DFT results

formula	symmetry	system	method	theoretical bandgap [eV]	measured
trigonal Ga<sub>3</sub>InAl<sub>2</sub>N<sub>3</sub>As<sub>3</sub>	P31m	-	HSEsol	0.0	-
Pb2HfTiO6	I4/m	-2.25% biaxial strain in the (001) plane, other dimensions held	DFT-PBE	2.2	-
monoclinic ZrSSe	P2/m	on the lattice of SnSSe	hybrid DFT (HSE06)	1.2	unstrained ZrSSe (alloy, P-3m1): band gap = 1.32 eV (optical absorption)
tetragonal LaTaO<sub>4</sub> (lanthanum tantalate)	P-4m2	-	GW (G0W0 from PBEsol)	3.3	-
beta-Sc<sub>3</sub>LaB<sub>4</sub>O<sub>12</sub>	R32	-3% uniaxial strain along [1-100]	hybrid DFT (HSE06)	6.4	-
orthorhombic Sn<sub>2</sub>S<sub>3</sub>Se	Pmc2<sub>1</sub>	-	HSE06@PBE	1.4	-
double perovskite TaScBa<sub>2</sub>O<sub>6</sub>	Fm-3m	-	DFT-PBE	3.0	band gap = 4.66 eV (powder, diffuse reflectance)
monoclinic GeSi<sub>5</sub>	C2/m	-	GFN1-xTB (tight binding)	0.2	-